DFT results

With PBE, we obtain for VSi2 (Cmcm) (on the lattice of TiSi2) an average DOS within approximately ±0.2 eV of the Fermi level of 0.609 states/eV per atom.
With LDA, we obtain for Ta3NbC2N2 (P3m1) (-1% uniaxial strain along [0001]) an average DOS within approximately ±0.2 eV of the Fermi level of 0.611 states/eV per atom.
With revTPSS, we obtain for hexagonal CoCu (P63/mmc) (+1.5% biaxial strain in the (0001) plane) an average DOS within approximately ±0.2 eV of the Fermi level of 0.743 states/eV per atom, an average electron speed at the Fermi level of 3.978 10⁵ m/s, a spin polarisation near the Fermi level of -56.93 % and a highest spin moment of any atom of 1.633 μ_B.
With PBEsol, we obtain for TiTaNb2Co4 (Amm2) (-0.8% uniaxial strain along [001]) an average DOS within approximately ±0.2 eV of the Fermi level of 0.916 states/eV per atom, an elastic strain energy of 0.456 meV/atom and a uniaxial stress (tension positive) of -1.342 GPa.
With PBEsol, we obtain for NbFeCoSi (F-43m) an average DOS within approximately ±0.2 eV of the Fermi level of 0.317 states/eV per atom, an average electron speed at the Fermi level of 2.589 10⁵ m/s, a spin polarisation near the Fermi level of 84.16 % and a highest spin moment of any atom of 1.090 μ_B.
With PBEsol, we obtain for monoclinic PdNiGeSi (Pm) (+4.5% biaxial strain in the (001) plane, other dimensions held) an average DOS within approximately ±0.2 eV of the Fermi level of 0.276 states/eV per atom, an elastic strain energy of 55.13 meV/atom and a mean in-plane stress σ∥ (positive = tensile) of 12.85 GPa.
Calculations on BiRuTi2O6 (R3) (at 5 GPa) with SCAN yield an average DOS within approximately ±0.2 eV of the Fermi level of 0.256 states/eV per atom.
With revPBE, we obtain for RhCu (P-6m2) (+1% biaxial strain in the (0001) plane) an average DOS within approximately ±0.2 eV of the Fermi level of 1.329 states/eV per atom, an average electron speed at the Fermi level of 2.825 10⁵ m/s, a spin polarisation near the Fermi level of -19.22 % and a highest spin moment of any atom of 0.277 μ_B.
With LDA, we obtain for a sheet of TiVS4 (on the lattice of HfVS4) an average DOS within approximately ±0.2 eV of the Fermi level of 0.599 states/eV per atom, a spin polarisation near the Fermi level of 86.75 % and a highest spin moment of any atom of 0.944 μ_B.
Calculations on trigonal Ge7C (P3m1) with LDA (remark: doubtful) yield an average DOS within approximately ±0.2 eV of the Fermi level of 0.084 states/eV per atom.
With revTPSS, we obtain for tetragonal ZnGeAl (P4mm) (on the lattice of ZnLiAl) (remark: doubtful) an average DOS within approximately ±0.2 eV of the Fermi level of 0.377 states/eV per atom and an average electron speed at the Fermi level of 10.57 10⁵ m/s.
With LAK, we obtain for hexagonal CoP (cobalt monophosphide) (P63/mmc) an average DOS within approximately ±0.2 eV of the Fermi level of 0.507 states/eV per atom and an average electron speed at the Fermi level of 5.337 10⁵ m/s.
With PBEsol, we obtain for hexagonal CdTe (cadmium(II) telluride) (P63/mmc) (at 1 GPa) an average DOS within approximately ±0.2 eV of the Fermi level of 0.216 states/eV per atom and an average electron speed at the Fermi level of 4.977 10⁵ m/s.
Calculations on tetragonal NaW7 (P-4m2) (+3% biaxial strain in the (110) plane) with PBE yield an average DOS within approximately ±0.2 eV of the Fermi level of 0.643 states/eV per atom, an elastic strain energy of 22.88 meV/atom and a mean in-plane stress σ∥ (positive = tensile) of 7.394 GPa.
Calculations on In2Ga2NAs3 (R3m) with r2SCAN yield an average DOS within approximately ±0.2 eV of the Fermi level of 0.068 states/eV per atom.
With rSCAN, we obtain for Heusler MnPd2Sb (Fm-3m) an average DOS within approximately ±0.2 eV of the Fermi level of 0.339 states/eV per atom, an average electron speed at the Fermi level of 6.668 10⁵ m/s, a spin polarisation near the Fermi level of -9.83 % and a highest spin moment of any atom of 4.207 μ_B. Measurements on it find an ordered moment of 4.4 μB (for Mn, magnetic and neutron diffraction study).
Calculations on trigonal CoNiCuAl3 (P3m1) with PBE yield an average DOS within approximately ±0.2 eV of the Fermi level of 0.407 states/eV per atom.
Calculations on a sheet of TaWSe4 (+2.25% biaxial strain in its plane) with PBEsol yield an average DOS within approximately ±0.2 eV of the Fermi level of 0.492 states/eV per atom, an elastic strain energy of 12.74 meV/atom and an average in-plane stress σ2D (+ tensile, − compressive) of 2.840 N/m.
With r2SCAN+rVV10, we obtain for tetragonal ordered Mg0.5Cd0.25Zn0.25S (P4/mmm) (remark: doubtful) an average DOS within approximately ±0.2 eV of the Fermi level of 0.019 states/eV per atom.
Calculations on monoclinic AlSbP2Br2 (P2/m) (at 2 GPa) with PBE+D3(BJ) yield an average DOS within approximately ±0.2 eV of the Fermi level of 0.224 states/eV per atom.
Calculations on orthorhombic Cu2In3Sn (Amm2) (at 4.5 GPa) with r2SCAN yield an average DOS within approximately ±0.2 eV of the Fermi level of 0.348 states/eV per atom.
With PBEsol, we obtain for hexagonal Zr6CoAl2 (P-62m) (+1.5% uniaxial strain along [11-20]) (remark: doubtful: the k-mesh, or the interpolation on it, may be too coarse) an average DOS within approximately ±0.2 eV of the Fermi level of 1.146 states/eV per atom.
With r2SCAN, we obtain for trigonal CuGeSb2Te5 (P3m1) an average DOS within approximately ±0.2 eV of the Fermi level of 0.438 states/eV per atom.
With r2SCAN, we obtain for tetragonal MnFe3 (P4/mmm) an average DOS within approximately ±0.2 eV of the Fermi level of 0.856 states/eV per atom, an average electron speed at the Fermi level of 3.292 10⁵ m/s, a spin polarisation near the Fermi level of -70.18 % and a highest spin moment of any atom of 3.483 μ_B.